- NiZrB4 [Cmmm]: r2SCAN density ρ 6.03 g/cc, energy relative to competing phases 9 meV atom⁻¹, cohesion energy 6.46 eV/atom, total density of states (TDOS) at EF 0.29 per eV per atom
- Te [I4/mmm]: PBE average volume per atom 39.5 A^3/atom; vs lab value: Te (P3121): volume = 33.94 Å³/atom (diffraction)
- NbZrSr2O6 [P2_1/c]: r2SCAN ΔEf -3.31 eV/atom
- GaMnLi3O4 [P-42c]: r2SCAN theoretical direct gap Eg^dir 2.45 eV
- AgBiTeBr2 [Cmcm]: r2SCAN+rVV10 density ρ 6.86 g/cc, energy relative to competing phases 48 meV atom⁻¹, cohesion energy 2.70 eV/atom
- CuHfGe2 [P4/nmm]: r2SCAN density ρ 9.99 g/cc, energy relative to competing phases -3 meV atom⁻¹, total density of states (TDOS) at EF 0.38 per eV per atom
- PdCl2 [C2/m]: r2SCAN ε_elec from r2SCAN 4.71
- CaLu2O4 [Cmcm]: r2SCAN ΔEf -3.63 eV/atom
- BeSbF5 [Pnma]: r2SCAN+rVV10 theoretical direct gap Eg^dir 5.71 eV
- Sr2Bi3 [Pnna]: r2SCAN average volume per atom 35.8 A^3/atom; vs lab value: volume = 35.03 Å³/atom (diffraction)
- ordered PdSe1.5S0.5 [P2_1]: optB88-vdW density ρ 6.13 g/cc, total density of states (TDOS) at EF 0.08 per eV per atom
- LaNi4Pd [Cmmm]: PBE ΔEf -0.35 eV/atom
- BaCo2As2O8 [R-3]: r2SCAN+U density ρ 5.19 g/cc
- Cs3CoO3I [P21]: r2SCAN+U+rVV10 maximum local magnetic moment 2.85 μ_B, saturation magnetization 0.00 T, energy advantage of parallel spin alignment over the best alternative arrangement -235.2 meV per magnetic atom
- Mn2NaO4 [C2/m]: r2SCAN average volume per atom 10.0 A^3/atom
- Ba2CdP2 [Cmc21]: r2SCAN+rVV10 ΔEf -1.09 eV/atom